YMn2Ga2C [P4/mmm], -1% uniaxial strain along [100]
functional: DFT (r2SCAN)
lattice constant c: 5.557 Å
density: 6.514 g/cm³
mean distance to the nearest neighbour: 2.275 Å
shortest distance from Y to its first shell of neighbours: 2.778 Å
longest distance from Y to its first shell of neighbours: 3.433 Å
mean transverse strain: 0.260 %

SrRbCO3F [P-6m2], biaxially strained by +2% in the (10-10) plane
functional: DFT (r2SCAN)
lattice constant c: 4.890 Å
density: 3.505 g/cm³
mean distance to the nearest neighbour: 1.861 Å
shortest distance from F to its first shell of neighbours: 2.445 Å
longest distance from F to its first shell of neighbours: 2.445 Å
strain normal to the (10-10) plane: -1.245 %
lab value: unstrained SrRbCO3F (P-6m2): a = 5.3, c = 4.79 Å (293 K, diffraction)

Ge4Sn2SeTe5 [P3m1]
functional: DFT (r2SCAN)
remark: doubtful
lattice constant c: 22.27 Å

wurtzite ZnTe, biaxially strained by -0.75% in the (10-10) plane
functional: DFT (r2SCAN)
lattice constant c: 7.047 Å
density: 5.659 g/cm³
mean distance to the nearest neighbour: 2.638 Å
shortest distance from Te to its first shell of neighbours: 2.638 Å
longest distance from Te to its first shell of neighbours: 2.644 Å
strain normal to the (10-10) plane: 0.551 %
lab value: unstrained ZnTe (F-43m): density 5.6 g/cm³; unstrained ZnTe (wurtzite, P63mc): a = 4.31, c = 7.09 Å (298 K)

TiCdCu2S4 [I-42m], [100] axis strained uniaxially by -1.5%
functional: DFT (r2SCAN)
lattice constant c: 10.66 Å
density: 4.308 g/cm³
mean distance to the nearest neighbour: 2.323 Å
shortest distance from Ti to its first shell of neighbours: 2.291 Å
longest distance from Ti to its first shell of neighbours: 2.291 Å
mean transverse strain: 0.635 %

NiCrBaAs2 [I-4m2], biaxially strained by +2.4% in the (100) plane
functional: DFT (r2SCAN)
remark: doubtful
lattice constant c: 13.54 Å
density: 6.051 g/cm³
mean distance to the nearest neighbour: 2.635 Å
shortest distance from As to its first shell of neighbours: 2.425 Å
longest distance from As to its first shell of neighbours: 2.462 Å
strain normal to the (100) plane: -1.233 %

Mo5Lu [P4/mmm], [100] axis strained uniaxially by -1%
functional: DFT (r2SCAN)
lattice constant c: 10.10 Å
density: 10.73 g/cm³
mean distance to the nearest neighbour: 2.744 Å
shortest distance from Mo to its first shell of neighbours: 2.680 Å
longest distance from Mo to its first shell of neighbours: 3.188 Å
mean transverse strain: 0.289 %

CoCeGe3 [I4mm], [100] axis strained uniaxially by +1%
functional: DFT (r2SCAN)
lattice constant c: 9.665 Å
density: 7.736 g/cm³
mean distance to the nearest neighbour: 2.456 Å
shortest distance from Ce to its first shell of neighbours: 3.100 Å
longest distance from Ce to its first shell of neighbours: 3.476 Å
mean transverse strain: -0.258 %
lab value: unstrained CoCeGe3 (BaNiSn3 type, I4mm): c = 9.835 Å